With PBEsol, we obtain for NaBa2O in Cmme (wavelength: 555, thickness: 200) a least plasma energy over polarisations of 2.02 eV, a ratio of the second-greatest to the greatest of the three principal plasma energies of 0.89, a width of the clear window above the lowest plasmon of 0.72 eV, a reflectance at 555 nm of 46 %, a plasmonic quality −ε1/ε2 at 555 nm of 0.91 and a lightness L* of 72.9.

With r²SCAN+rVV10, we obtain for dehydroxylated pyrophyllite (Al2Si4O11) in P-1 a density of 2.62 g/cm³, an energy above competing phases of 56 meV/atom and a cohesive energy of 6.52 eV/atom.

Calculations on O4ScV (011) in Cmcm with r²SCAN yield a surface energy of 0.79 J/m2.

With r²SCAN, we obtain for CaInRh (112) in Pnma a work function of 3.59 eV.

Calculations on CaIn2O4 in Fd-3m with r²SCAN yield a volume of 14.3 Å³/atom.

With HSE06, we obtain for anti-bixbyite Mg3N2 a calculated least direct gap of 2.78 eV. In experiments on it, the band gap is 2.8 eV (anti-bixbyite).

With r²SCANh, we obtain for Al2CaS4 in Fddd a calculated band gap of 4.53 eV. Measurements on it find an optical gap of 4.83 eV (at 13 K, by optical absorption, on a single crystal).

Calculations on Hg2Mn3O8 in C2/m with r²SCAN+U yield a formation energy of -1.42 eV/atom.